HSE run on C₁₄H₁₆B₂FeO₄ [C2/m, No. 12] finished: calculated E_gap = 4.74 eV
r²SCAN run on Ti₂NiRh₂ [Cmc2₁, No. 36] finished: calculated E_gap = 0.00 eV
HSE run on Pa3IBr7 [P3m1] finished: calculated E_gap = 0.67 eV
HSE run on Ra₂PuAmO₆ [Fm-3m, No. 225] finished: calculated E_gap = 1.28 eV
HSE run on Li₄P₂O₇ [P2₁/c, No. 14] finished: calculated E_gap = 7.74 eV
HSE run on Li3SmSb2 [P-3m1] (remark: 4f levels left out) finished: calculated E_gap = 0.07 eV
r²SCAN run on Ba₆AgZn₂ [Immm, No. 71] finished: calculated E_gap = 0.00 eV
HSE run on La4Sn2Si [C2/m] finished: calculated E_gap = 0.00 eV
HSE run on Ag₂CdGeS₄ [I-42m, No. 121] finished: calculated E_gap = 1.64 eV [observed: Ag2CdGeS4 (Pna21): optical gap 2.32 eV (at an unstated temperature, by diffuse reflectance spectroscopy)]
HSE run on NiPdS2 [P-4m2] finished: calculated E_gap = 1.32 eV
HSE run on Cs2Cu2PaS4 [C2/m] finished: calculated E_gap = 1.41 eV
HSE run on Cs₂AgCuBr₄ [Fddd, No. 70] finished: calculated E_gap = 3.52 eV
HSE run on Rb₃BrCl₂ [Immm, No. 71] finished: calculated E_gap = 5.84 eV
HSE run on C₂₄H₂₆N₄O₁₄Zn [P-1, No. 2] finished: calculated E_gap = 2.99 eV
HSE run on AgIn₂AsS₂ [I-4m2, No. 119] finished: calculated E_gap = 0.80 eV
HSE run on forsterite (Mg2SiO4) [Pnma] finished: calculated E_gap = 6.69 eV [observed: band gap 8.8 eV (forsterite, 298 K, approximate value)]
HSE run on AcMgSnH [P4/nmm] finished: calculated E_gap = 0.00 eV
HSE run on Mn₂RhS₆ [C2/m, No. 12] finished: calculated E_gap = 0.00 eV
r2SCAN+rVV10 run on C₁₀H₁₈O₆Zn [P2₁/c, No. 14] finished: calculated E_gap = 3.19 eV
HSE run on MgBeB14 [Imma] finished: calculated E_gap = 1.63 eV
HSE run on Rb₂RhNp₃O₁₂ [P-1, No. 2] finished: calculated E_gap = 1.42 eV
r²SCAN run on Ta₂MnRu [P4/mmm, No. 123] finished: calculated E_gap = 0.00 eV
r²SCAN run on RbCoVSe₃ [P2₁/m, No. 11] finished: calculated E_gap = 0.32 eV
HSE run on CeMgSbN [P4/nmm] finished: calculated E_gap = 0.77 eV
r²SCAN run on CaPd₄Ag [F-43m, No. 216] finished: calculated E_gap = 0.00 eV
r²SCAN run on Ni20AlB14 [Fm-3m] finished: calculated E_gap = 0.00 eV
HSE run on Ra2GdCu2CoO7 [Pmmm] finished: calculated E_gap = 1.67 eV
HSE run on RbTlPtF₆ [P312, No. 149] finished: calculated E_gap = 4.13 eV
r²SCAN run on γ-Na₂BeF₄ finished: calculated E_gap = 7.72 eV
HSE run on KTi₅Se₈ [C2/m, No. 12] finished: calculated E_gap = 0.71 eV
r²SCAN run on Nb₂WMn [Fm-3m, No. 225] finished: calculated E_gap = 0.00 eV
HSE run on ZnFeP₂O₇ [P2₁/c, No. 14] finished: calculated E_gap = 3.96 eV